DFT results

According to DFT (PBE), TaGeC2 (P63mc) has a ΔHf of 0.36 eV per atom.

According to PBE0@PBE, ZnSiN₂ (P3m1) has a calculated bandgap energy of 2.93 eV.

At the PET-OMAD-S (machine-learned potential) level, PbGe9 (Cm) shows a ΔHf of 0.08 eV per atom.

According to LDA (VWN), Zr₃GeO₈ (C2/m) has a conduction-band effective mass of 0.63 mₑ.

According to PET-OMat-S+D3(BJ) (machine-learned potential), the tantalum niobium nitride TaNbN₂ (C2) has an isotropic shear modulus μ (Hill approximation) of 229.4 GPa, a Hill-averaged Young's modulus of 564.2 GPa, a νH of 0.230, a longitudinal sound velocity vl (polycrystalline) of 7.509 km/s, a transverse wave speed cT in a polycrystalline solid of 4.446 km/s and a Debye temperature from elastic constants of 663.3 K.

At the DFT (PBE) level, Rb2TlSbCl6 (Fm-3m) shows a volume per atom of 36.8 Å^3/atom.

At the GLLB-SC level, Mg₂SiGeO₆ (R3) ((0001) plane strained biaxially by +1%) shows a calculated bandgap energy of 7.67 eV.

According to DFT (PBEsol), ScAgZr2O6 (I-42m) (remark: doubtful) has a hole effective mass (harmonic mean over directions) of 1.570 mₑ.

At the RPBE level, NbCo6Ge6 (P6/mmm) shows an average DOS within approximately ±0.4 eV of the Fermi level of 0.730 states/eV per atom.

According to DFT (PBE), the Fe-Co-Pd-Ni compound FeCoPdNi (Pmmm) ((100) biaxial strain, ε∥ = +3%, ε⊥ = 0) has a net spin moment of 1.41 μB per atom. When unstrained Fe0.25Co0.25Ni0.25Pd0.25 (alloy, Fm-3m) is measured, the saturation moment per atom is 1.458 μB (50 K, isothermal magnetization curve).

According to HSEsol, zinc-blende AlP (F-43m) (-3% uniaxial strain along [110]) has a calculated bandgap energy of 1.92 eV. Measurements on unstrained AlP (F-43m) find a band gap of 2.45 eV (300 K).

At the DFT (PBEsol) level, the vanadium tantalum carbide VTaC₂ (P4/mmm) shows a ΔHf of -0.53 eV per atom.